{"compound": "Pb2AlTaO6", "space_group": "P4/mmm, no. 123", "method": "DFT (PBEsol)", "average volume per atom [Å³ per atom]": 12.2}
{"compound": "rock-salt YSb", "space_group": "Fm-3m", "method": "DFT (PBEsol)", "average volume per atom [Å³ per atom]": 28.6, "measured": "volume 29.28 Å³/atom (diffraction)"}
{"compound": "Cu4MnCdSn2S8", "space_group": "Amm2, no. 38", "method": "r2SCAN+rVV10", "average volume per atom [Å³ per atom]": 20.5}
{"compound": "Sn2GeC", "space_group": "P-4m2, no. 115", "method": "DFT (PBE)", "average volume per atom [Å³ per atom]": 22.5}
{"compound": "Ba2ZrPbO6", "space_group": "P4/mmm, no. 123", "method": "DFT (PBEsol)", "average volume per atom [Å³ per atom]": 15.2}
{"compound": "CaMgSi", "space_group": "Pnma, no. 62", "method": "DFT (PBEsol)", "average volume per atom [Å³ per atom]": 22.3, "measured": "volume 22.93 Å³/atom (296 K, diffraction)"}
{"compound": "InGa4As5", "space_group": "I-4, no. 82", "method": "DFT (PBEsol)", "average volume per atom [Å³ per atom]": 23.9}
{"compound": "HfZrTi2Ge2Si6", "space_group": "C2, no. 5", "method": "DFT (PBEsol)", "average volume per atom [Å³ per atom]": 15.4}
{"compound": "SnGeS2Se2", "space_group": "C2, no. 5", "method": "DFT (PBEsol)", "average volume per atom [Å³ per atom]": 27.1}
{"compound": "Heusler VMn2Al", "space_group": "Fm-3m", "method": "DFT (PBEsol)", "remark": "doubtful", "average volume per atom [Å³ per atom]": 11.8}
{"compound": "anhydrite (CaSO4)", "space_group": "Cmcm", "method": "DFT (PBEsol)", "average volume per atom [Å³ per atom]": 12.6, "measured": "volume 12.63 Å³/atom (diffraction)"}
{"compound": "ZnCdHfSnO6", "space_group": "R3, no. 146", "method": "MACE-MPA-0 (machine-learned potential)", "average volume per atom [Å³ per atom]": 12.4}
{"compound": "Li3Ag", "space_group": "Fm-3m, no. 225", "method": "DFT (PBEsol)", "average volume per atom [Å³ per atom]": 16.4}
{"compound": "geversite (PtSb2)", "method": "SevenNet-l3i5 (machine-learned potential)", "average volume per atom [Å³ per atom]": 23.4, "measured": "volume 22.28 Å³/atom (diffraction)"}
{"compound": "Pb3SiGe2Cl18", "space_group": "R32, no. 155", "method": "PBE+D3(BJ)", "average volume per atom [Å³ per atom]": 30.1}
{"compound": "TaW2ZrSe5S3", "space_group": "Pm, no. 6", "method": "r2SCAN+D3(BJ)", "average volume per atom [Å³ per atom]": 21.1}